formula & symmetry & case & theory & remark & volume [Å³/atom] & lab value \\
\hline
VSn2S3Se3 & R3 & -1.2% biaxial strain in the (0001) plane & r2SCAN+D3(BJ)-ATM+SOC & - & 23 & - \\
Mn₂Fe₇ & P3̄1m & - & PET-OMat-S (machine-learned potential) & not the ground state & 11 & - \\
Zr₃Pt₄P₄ & I4̄2m & - & HISS & - & 19 & - \\
Nb₃IrRu₂ & P4/mmm & - & r2SCAN meta-GGA & - & 16 & - \\
Ba2AgAuSb2 & Pc & +0.5% uniaxial strain along [100] & r2SCAN meta-GGA & - & 32 & - \\
ZnO & P3m1 & - & DFT (PBEsol) & - & 12 & ZnO (P63mc): volume 11.90 Å³/atom (293 K, diffraction) \\
InGaB₂P₄ & Amm2 & - & HSE06 hybrid DFT & - & 17 & - \\
SnGe₂SiO₈ & Cmmm & - & PET-OMAD-S (machine-learned potential) & - & 10 & - \\
Sc₄PAsBiSb & P2/m & - & HSE06 hybrid DFT & - & 23 & - \\
InGa2AlAs4 & Amm2 & - & DFT (PBEsol) & - & 24 & - \\
Ga₄PAs₂Sb & R3m & - & DFT (PBEsol) & - & 23 & - \\
CsK₂Tl₂H₅ & C2/m & - & HSE06 hybrid DFT & - & 24 & - \\
In₄PSb₃ & R3m & -3% (0001) biaxial strain & DFT-LDA & - & 30 & - \\
LaAlCN₂O₂ & P3m1 & - & DFT (PBEsol) & - & 13 & - \\
Ir₂CuAl₆ & P3̄m1 & - & r2SCAN meta-GGA & - & 16 & - \\
Sr₄CoAu & P4/mmm & - & rev-vdW-DF2 & - & 34 & - \\